First-principles data

Formula, Space group, System, Functional, Result, lab value
trigonal Nb₅ZrCN₅, #156, at 8 gigapascals, PBEsol, density of states within about 0.4 eV of the Fermi level 0.393 states/eV per atom, -
Sr2Hg2CTe, P-6, at 1.5 GPa, BLYP, density of states within about 0.4 eV of the Fermi level 0.274 states/eV per atom, -
trigonal Sn₂CuAu, #156, +2% uniaxial deformation along [0001], PBEsol, density of states within about 0.4 eV of the Fermi level 0.334 states/eV per atom, -
MnB2, P6/mmm, "+2.25% biaxial strain in the (0001) plane, other dimensions held", PBEsol, "density of states within about 0.4 eV of the Fermi level 0.257 states/eV per atom; largest spin moment on one atom 2.249 μB; mean in-plane stress, positive in tension 15.31 GPa", "unstrained MnB2 (P6/mmm): ordered moment 2.6 μB (powder, for Mn, neutron diffraction)"